Computed values

Calculations on MnFe2 (space group Cmme) (+2.4% biaxial strain in the (100) plane, other dimensions held) with DFT (PBEsol) yield a net magnetic moment μ of 1.77 μB per atom. Calculations on EuReSbBi (space group I4/mmm, #139) with DFT (PBEsol) yield a net magnetic moment μ of 1.67 μB per atom. Calculations on double perovskite Sr2NiTeO6 (space group C2/m, #12) with r2SCAN meta-GGA yield a net magnetic moment μ of 0.20 μB per atom. With vdW-DF-C09, we obtain for L10 NiFe (space group P4/mmm, #123) a net magnetic moment μ of 1.63 μB per atom. When Fe0.5Ni0.5 (alloy, Fm-3m) is measured, the saturation moment per atom is 1.56 μB (single crystal, 300 K, disordered, volume magnetization). With MS2, we obtain for rutile NiF2 (space group P42/mnm) a net magnetic moment μ of 0.00 μB per atom. With r2SCAN meta-GGA, we obtain for L12 FePd3 (space group Pm-3m) a net magnetic moment μ of 1.11 μB per atom. As measured, FePd3 (Pm-3m) has a saturation moment per atom of 1.09 μB (experimental moment per formula unit). With DFT (PBE), we obtain for Mn7PtPd6 (space group P4/mmm, #123) a net magnetic moment μ of 2.19 μB per atom. Calculations on V2TeO6 (space group P42/mnm) with r2SCAN meta-GGA yield a net magnetic moment μ of 0.00 μB per atom. With DFT (PBE), we obtain for FeCl2 (space group P4_2/mnm, #136) (under biaxial strain of -0.8% in the (001) plane) (remark: not the ground state) a net magnetic moment μ of 1.33 μB per atom. Experiment gives unstrained FeCl2 (R-3m) a saturation moment per atom of 1.467 μB (single crystal, in a saturating field, 4.2 K, saturation magnetisation above the metamagnetic transition). Calculations on B2 NiMn (shear strain of +4.5% between the [001] and [110] directions) with WC yield a net magnetic moment μ of 2.17 μB per atom. With r2SCAN meta-GGA, we obtain for La3Fe5ZrO14 (space group P321) a net magnetic moment μ of 0.22 μB per atom. Calculations on Fe3C2 (space group I4/mmm, #139) (under biaxial strain of +1.5% in the (001) plane) with DFT (PBE) yield a net magnetic moment μ of 0.85 μB per atom. Calculations on antiperovskite Co3SnC (space group Pm-3m) with DFT (PBE) yield a net magnetic moment μ of 0.36 μB per atom. Calculations on ZrVN2 (space group P4/mmm) with revTPSS yield a net magnetic moment μ of 0.36 μB per atom. Calculations on SnSrRu2O6 (space group Imm2) with PW91 yield a net magnetic moment μ of 0.23 μB per atom. With PW91, we obtain for Ni2AuPb (space group Fm-3m) (on the lattice of Ni2AuSn) a net magnetic moment μ of 0.00 μB per atom.